{"compound": "Na2BaS2", "space_group": "#164", "system": "As(S), 1 out of 12", "method": "DFT (PBEsol)", "calculated largest energy gap near the Fermi level [eV]": 2.125, "calculated energy gap between occupied and unoccupied states [eV]": 0.000}
{"compound": "ZrGeO4", "space_group": "#125", "method": "HSE06@PBE", "calculated largest energy gap near the Fermi level [eV]": 5.723, "calculated energy gap between occupied and unoccupied states [eV]": 5.723}
{"compound": "wurtzite GaN", "space_group": "P63mc", "system": "neutral Li interstitial, under +2% of biaxial strain in the (0001) plane, 36-atom cell", "method": "DFT (PBE)", "calculated largest energy gap near the Fermi level [eV]": 1.679, "calculated energy gap between occupied and unoccupied states [eV]": 0.000, "measured": "undoped GaN (2H, P63mc): band gap = 3.44 eV (direct)"}
{"compound": "Hf2ZrSi3N8", "space_group": "P1", "system": "neutral N vacancy (site 1 of 8), 28-atom cell", "method": "HSE06 hybrid DFT", "remark": "doubtful", "calculated largest energy gap near the Fermi level [eV]": 1.024}
{"compound": "cubic CdSe", "space_group": "#216", "system": "neutral v(Se), 32-atom simulation cell", "method": "DFT (PBE)", "calculated largest energy gap near the Fermi level [eV]": 1.296, "calculated energy gap between occupied and unoccupied states [eV]": 1.296, "measured": "undoped CdSe (sphalerite, F-43m): band gap = 1.7 eV (300 K, direct)"}
{"compound": "ordered Sr0.5Ca0.5F2", "space_group": "#166", "system": "Ag(Ca), -1.5% equibiaxial strain in (0001) ∥ cubic {111}, replacing 1 in every 4", "method": "PBE0@PBE", "calculated largest energy gap near the Fermi level [eV]": 4.917, "calculated energy gap between occupied and unoccupied states [eV]": 3.261, "total magnetization of the cell [Bohr magnetons]": 1, "largest atomic spin magnetic moment [Bohr magnetons]": 0.577}
{"compound": "Ga2AsP", "space_group": "P3m1", "method": "HSE06@PBE", "calculated largest energy gap near the Fermi level [eV]": 1.738, "calculated energy gap between occupied and unoccupied states [eV]": 1.738, "measured": "Ga2AsP (alloy, F-43m): band gap = 2.0 eV (300 K)"}
{"compound": "Ta2O5", "space_group": "#65", "method": "AM05", "calculated largest energy gap near the Fermi level [eV]": 2.131, "calculated energy gap between occupied and unoccupied states [eV]": 2.131, "measured": "Ta2O5 (phase not stated): band gap = 3.9 eV"}
{"compound": "ordered Hg0.5Zn0.5S0.5Se0.5", "space_group": "#156", "method": "DFT (PBEsol)", "calculated largest energy gap near the Fermi level [eV]": 0.207, "calculated energy gap between occupied and unoccupied states [eV]": 0.207}
{"compound": "rutile-type ZrO2", "system": "F(O), doped with 12.5% fluorine and biaxially strained by +1% in the (001) plane", "method": "DFT-LDA", "calculated largest energy gap near the Fermi level [eV]": 3.593, "calculated energy gap between occupied and unoccupied states [eV]": 0.000, "measured": "undoped ZrO2 (phase not stated): band gap = 5.8 eV"}
{"compound": "wurtzite MgTe", "system": "Bi(Te), -0.5% biaxial strain in the (0001) plane, 1/18 doping", "method": "HSE06 hybrid DFT", "calculated largest energy gap near the Fermi level [eV]": 1.678, "calculated energy gap between occupied and unoccupied states [eV]": 0.635, "total magnetization of the cell [Bohr magnetons]": 1, "largest atomic spin magnetic moment [Bohr magnetons]": 0.325, "measured": "undoped MgTe (β, wurtzite, P63mc): band gap = 3.49 eV (direct)"}
{"compound": "Al5InN6", "space_group": "#156", "system": "O(N) (site 2 of 6), 4.17% O-doped", "method": "PBEsol+D3", "calculated largest energy gap near the Fermi level [eV]": 0.821, "calculated energy gap between occupied and unoccupied states [eV]": 0.000}
{"compound": "In2Y3N5", "space_group": "#166", "system": "Pb(In), 1 out of 6", "method": "HSE06 hybrid DFT", "calculated largest energy gap near the Fermi level [eV]": 0.764, "calculated energy gap between occupied and unoccupied states [eV]": 0.705, "total magnetization of the cell [Bohr magnetons]": 0.997, "largest atomic spin magnetic moment [Bohr magnetons]": 0.160}
{"compound": "ordered LuTa0.5Nb0.5O4", "space_group": "#3", "system": "P(O) (site 2 of 4), 1 out of 16", "method": "DFT (PBE)", "calculated largest energy gap near the Fermi level [eV]": 1.464, "calculated energy gap between occupied and unoccupied states [eV]": 0.547}
{"compound": "WSSe", "space_group": "#187", "system": "neutral Se(S), 24-atom simulation cell", "method": "rev-vdW-DF2", "calculated largest energy gap near the Fermi level [eV]": 0.895, "calculated energy gap between occupied and unoccupied states [eV]": 0.895, "measured": "WSSe (P3m1): optical gap = 1.9 eV (film, 1 layer, 0 K, photoluminescence)"}
{"compound": "α-AlF3", "space_group": "#167", "system": "neutral H(i), 32-atom simulation cell", "method": "HSE06@PBE", "calculated largest energy gap near the Fermi level [eV]": 5.515, "calculated energy gap between occupied and unoccupied states [eV]": 5.515, "total magnetization of the cell [Bohr magnetons]": 1, "largest atomic spin magnetic moment [Bohr magnetons]": 0.274, "measured": "undoped AlF3 (R-3c): band gap = 11.0 eV (approximate value)"}
{"compound": "orthorhombic BaSi2", "system": "As(Si) (site 3 of 3), 1 out of 16", "method": "DFT (PBE)", "calculated largest energy gap near the Fermi level [eV]": 0.763, "calculated energy gap between occupied and unoccupied states [eV]": 0.000, "measured": "undoped BaSi2 (orthorhombic BaSi2 type, Pnma): band gap = 1.3 eV (300 K, indirect)"}
{"compound": "ordered Sn0.125Si0.875C", "space_group": "#8", "method": "TPSS", "calculated largest energy gap near the Fermi level [eV]": 1.567, "calculated energy gap between occupied and unoccupied states [eV]": 1.567}
{"compound": "GaAlIn4P4As2", "space_group": "#3", "system": "neutral As(P), 24-atom simulation cell", "method": "HSE06@PBE", "calculated largest energy gap near the Fermi level [eV]": 1.397, "calculated energy gap between occupied and unoccupied states [eV]": 1.397}
{"compound": "ordered Ge1.5Si1.5N4", "space_group": "#174", "system": "neutral N(Ge), 28-atom simulation cell", "method": "HSE06@PBE", "calculated largest energy gap near the Fermi level [eV]": 1.476, "calculated energy gap between occupied and unoccupied states [eV]": 1.476, "total magnetization of the cell [Bohr magnetons]": 1, "largest atomic spin magnetic moment [Bohr magnetons]": 0.211}
{"compound": "SiO2", "space_group": "#8", "method": "HSE06@PBE", "calculated largest energy gap near the Fermi level [eV]": 7.301, "calculated energy gap between occupied and unoccupied states [eV]": 7.301, "measured": "SiO2 (amorphous, fused silica): band gap = 9.0 eV (298 K)"}
{"compound": "ordered Sn0.25Ge0.5Si0.25O2", "space_group": "#35", "method": "mBJ", "calculated largest energy gap near the Fermi level [eV]": 3.109, "calculated energy gap between occupied and unoccupied states [eV]": 3.109}
{"compound": "OICl", "space_group": "#148", "system": "F(O), 1 out of 12", "method": "PW91", "calculated largest energy gap near the Fermi level [eV]": 0.877, "calculated energy gap between occupied and unoccupied states [eV]": 0.000}
{"compound": "VTiHf2O8", "space_group": "#6", "method": "DFT (PBE)", "calculated largest energy gap near the Fermi level [eV]": 2.585, "calculated energy gap between occupied and unoccupied states [eV]": 0.293}